DFT results

When HfSnS4 (space group P-3m1, no. 164) is calculated with PBE0, the calculated band gap is 2.47 eV.

When K2CuMnF6 (space group Fm-3m, no. 225) is calculated with DFT-PBE, the density of states within about 0.2 eV of the Fermi level is 0.171 states/eV per atom, the spin polarisation near the Fermi level is 100 % and the largest spin moment on one atom is 4.049 μB.

We ran DFT-PBEsol on rock-salt strontium sulfide and found that its volume is 26.6 Å³/atom. Measurements on it find a volume of 27.27 Å³/atom (diffraction).

When NaAgCr2F8 (space group Immm, no. 71) is calculated with DFT-PBEsol, the hole mass (harmonic mean over directions) is 2.121 m_e and the largest spin moment on one atom is 2.317 μB.